DFT results

* CdN2H6Br2 [Cmcm]: r²SCAN+rVV10 volume 13.3 Å³/atom
* CoSmSi2 [Cmcm]: r2SCAN volume 16.7 Å³/atom
* ordered BaNiGa1.5Al0.5 [Cm]: r2SCAN volume 22.1 Å³/atom
* ErCo2Si2 [I4/mmm]: r2SCAN volume 14.1 Å³/atom; vs measured: volume = 14.56 Å³/atom (295 K, diffraction)
* ordered Ge0.125Si0.875C [Pm]: r2SCAN volume 10.5 Å³/atom
* MgSm2CF4 [R-3m]: r2SCAN volume 13.8 Å³/atom
* Ga8IrHf2 [P4/mmm]: r2SCAN volume 16.9 Å³/atom
* WP2 [Cmc21]: r²SCAN+rVV10 volume 14.7 Å³/atom; vs measured: volume = 14.64 Å³/atom (diffraction)
* ThN2H2 [P-3m1]: r²SCAN+rVV10 volume 13.0 Å³/atom
* AlB2-type scandium diboride: PBE volume 10.0 Å³/atom; vs measured: volume = 10.08 Å³/atom (diffraction)
* Hg2AsCl2 [C2/m]: r2SCAN volume 26.1 Å³/atom; vs measured: volume = 25.18 Å³/atom (diffraction)
* KVN2 [P4/nmm]: r2SCAN volume 14.5 Å³/atom
* Au4Ca3 [Immm]: PBE volume 25.1 Å³/atom
* Pt2ErSi2 [I4/mmm]: r2SCAN volume 17.4 Å³/atom
* SnZn2S4 [I-42m]: r²SCAN+rVV10 volume 22.0 Å³/atom
* KSnF3 [Pnma]: r2SCAN volume 19.1 Å³/atom; vs measured: KSnF3 (P-1): volume = 19.00 Å³/atom (293 K, diffraction)
* AlLi3Se3 [P222_1]: r²SCAN+rVV10 volume 20.7 Å³/atom
* rutile ruthenium dioxide: PBE volume 10.6 Å³/atom; vs measured: volume = 10.46 Å³/atom (diffraction)
* LuAgPb [P-62m]: r2SCAN volume 23.6 Å³/atom
* alpha-lithium boron nitride: r²SCAN+rVV10 volume 9.2 Å³/atom; vs measured: volume = 9.45 Å³/atom (diffraction)
* TaNa3Cl2F6 [P2_1]: r²SCAN+rVV10 volume 17.0 Å³/atom
* Ruddlesden-Popper RuBa2O4: r²SCAN+rVV10 volume 15.1 Å³/atom
* Bi2Ni2Pr [P4/nmm]: r2SCAN volume 21.8 Å³/atom
* SnFeLiO4 [Imma]: r²SCAN+U volume 11.5 Å³/atom